{"compound": "Ba3GeO5", "space_group": "P-43m", "system": "Na substituting for Ba, 1 in 12", "method": "DFT-PBEsol", "energy of substitution [eV]": 3.6}
{"compound": "Ti3Mo2(0001) surface", "space_group": "No. 166", "system": "4.6-Å-thick slab", "method": "N12", "remark": "doubtful: it includes the strain energy of another functional's geometry", "surface energy σ [J m⁻²]": 2.4}
{"compound": "K3TiTa2O9", "space_group": "No. 164", "system": "V_O (q = 0) defect (next to 2 Ta), simulation box of 30 atoms", "method": "r2SCAN+D3(BJ)", "mean density of states in a window of roughly ±0.4 eV centred on E_F [states/eV per atom]": 0.000}
{"compound": "BaPt2CuGa4", "space_group": "R-3m", "system": "neutral O interstitial, 32-atom cell, from the pure elements", "method": "DFT-PBEsol", "formation enthalpy [eV]": -3.5}
{"compound": "Ti3Rh(001) surface", "space_group": "No. 63", "system": "17.5-Å-thick slab", "method": "DFT (r2SCAN)", "mean distance to the closest neighbouring atom [Å]": 2.612, "vertical distance between the film's topmost and bottommost nuclei [Å]": 15.30, "minimum nearest-neighbour distance [Å]": 2.494}
{"compound": "Mg3Ru2PtSn3(10-10) surface", "space_group": "No. 189", "system": "12.9-Å-thick slab", "method": "r2SCAN+SOC", "remark": "doubtful: it includes the strain energy of another functional's geometry", "surface energy σ [J m⁻²]": 1.2}
{"compound": "ordered Sc1.5In0.5N", "space_group": "No. 194", "system": "As_N defect, 1 of 12 replaced", "method": "DFT-PBEsol", "energy of substitution [eV]": 3.3}
{"compound": "Ca6TiO8", "space_group": "No. 225", "system": "Cu_i (q = 0) defect, simulation box of 30 atoms", "method": "PBEsol+U", "remark": "doubtful", "total magnetization of the cell [Bohr magnetons]": 0.332, "maximum spin magnetic moment on a single atom [Bohr magnetons]": 0.070}
{"compound": "Mg6AuBi2", "space_group": "P-62m", "system": "neutral Bi-on-Mg antisite (10-fold site), 27-atom cell", "method": "DFT (r2SCAN)", "average displacement of first-nearest-neighbor atoms away from the defect site [Å]": 0.094, "largest displacement of a host atom [Å]": 0.249}
{"compound": "quartz-type germania", "system": "Pt_Ge defect, 1 of 9 replaced", "method": "r2SCAN+rVV10", "total magnetization of the cell [Bohr magnetons]": 2, "maximum spin magnetic moment on a single atom [Bohr magnetons]": 0.955}
{"compound": "SnF3", "space_group": "No. 225", "system": "Al_Sn defect (site 2 of 2), 1 of 8 replaced", "method": "mBEEF", "remark": "doubtful: it includes the strain energy of another functional's geometry", "energy of substitution [eV]": -2.8}
{"compound": "CoPt2(001) surface", "space_group": "No. 141", "system": "11.4-Å-thick slab", "method": "hybrid DFT (HSE06)", "theoretical band gap [eV]": 0.0}
{"compound": "Cs2NbBr2I4", "space_group": "I4/mmm", "method": "DFT (r2SCAN)", "mean density of states in a window of roughly ±0.4 eV centred on E_F [states/eV per atom]": 0.778}
{"compound": "SrReF6", "space_group": "Fm-3m", "method": "hybrid DFT (HSE06)", "maximum spin magnetic moment on a single atom [Bohr magnetons]": 1.811}
{"compound": "CaMg4Sn3", "space_group": "No. 123", "system": "Ca_Sn (q = 0) defect (8-fold site), 32-atom supercell, elemental reference states", "method": "rev-vdW-DF2", "remark": "doubtful: it includes the strain energy of another functional's geometry", "formation enthalpy [eV]": 3.2}
{"compound": "CuNi5Te8", "space_group": "No. 119", "system": "V_Ni (q = 0) defect (4-fold site), 28-atom supercell, elemental reference states", "method": "DFT-PBEsol", "formation enthalpy [eV]": 0.4}
{"compound": "CoPt", "system": "(001)-oriented film, approximately 7 Å thick", "method": "DFT (r2SCAN)", "magnetic moment [μB/atom]": 1.2}
{"compound": "Co2Cu5(100) surface", "space_group": "No. 12", "system": "4.1-Å-thick slab", "method": "EAM (force field)", "surface energy σ [J m⁻²]": 1.8}
{"compound": "Au5Ag", "space_group": "No. 38", "system": "V_Au (q = 0) defect (site 3 of 5), simulation box of 36 atoms", "method": "hybrid DFT (HSE06)", "mean density of states in a window of roughly ±0.4 eV centred on E_F [states/eV per atom]": 0.257}
{"compound": "ordered Mg0.25Cd0.75S0.5Se0.5(11-20) surface", "space_group": "No. 160", "system": "6.3-Å-thick slab", "method": "DFT-PBEsol", "electron affinity (EA) [eV]": 3.9}
{"compound": "AgVO3", "space_group": "Im-3", "lab value": "AgVO3 (C2/c): volume = 14.08 Å³/atom (diffraction)", "method": "DFT-PBEsol", "average volume per atom [A^3/atom]": 10}
{"compound": "MgLaCuZn(110) surface", "space_group": "No. 216", "system": "7.3-Å-thick slab", "method": "hybrid DFT (HSE06)", "work function Φ [eV]": 3.1}
{"compound": "δ′-niobium nitride", "system": "Pb_Nb defect, 1 of 18 replaced", "method": "DFT (r2SCAN)", "mean density of states in a window of roughly ±0.4 eV centred on E_F [states/eV per atom]": 0.238}
{"compound": "LaInPo2", "space_group": "No. 38", "system": "Tl_In defect, 1 of 6 replaced", "method": "HSE12", "theoretical width of the largest electronic gap close to E_F [eV]": 0.506, "theoretical HOMO-LUMO energy gap ΔE_HL [eV]": 0.506}